Computed values

formula; symmetry; theory; ΔHf [eV atom⁻¹]; experiment
dicalcium nitride (Ca₂N); R-3m; LAK; -0.82; -
delafossite copper indium oxide; R-3m; r2SCAN0; -1.39; -
LaRu4P12; Im-3; revPBE+D3; -0.83; -
RbBa2P5O15; Pc; HSE06; -2.59; -
Tl-2212 (Tl-2212); -; LAK; -1.73; -
galenobismutite (PbBi₂S₄); -; LDA; -0.46; -
tetragonal CsO2; I4/mmm; PBE; -0.87; formation enthalpy = -286.2 kJ/mol (single crystal, 298 K)
yttrium gallium garnet (Y₃Ga₅O₁₂); Ia-3d; vdW-DF3-opt2; -2.74; -
sodium metaborate (NaBO₂); R-3c; revPBE; -2.16; formation enthalpy = -977 kJ/mol (298 K)
klockmannite CuSe; P63/mmc; PBE; -0.13; formation enthalpy = -39.6 kJ/mol (at 298 K, by calorimetry)
intermetallic Nb₃Au; Pm-3n; MS2; -0.15; -
C14 HfMn₂; -; BLYP; -0.23; formation enthalpy = -60.9 kJ/mol (powder, high-temperature direct synthesis calorimetry)